With PET-OMat-S (machine-learned potential), we obtain for Sb₂MnFeO₆ (No. 146) (remark: not the ground state) a volume of 13.6 Å³ per atom.
With LDA, we obtain for Br₂Cl₃F₃ (No. 8) (-3.6% uniaxial strain parallel to [010]) (remark: doubtful: it relaxed to a cell whose proportions differ from the given one's by over 8%) a volume of 18.2 Å³ per atom.
With CHGNet 0.3.0+D3(BJ) (machine-learned potential), we obtain for ZrSe2 (P-3m1) a volume of 25.1 Å³ per atom.
With PBEsol, we obtain for calcite-type gallium orthoborate (No. 167) a volume of 8.6 Å³ per atom. Experimentally, it has a volume of 8.53 Å³/atom (100 K, diffraction).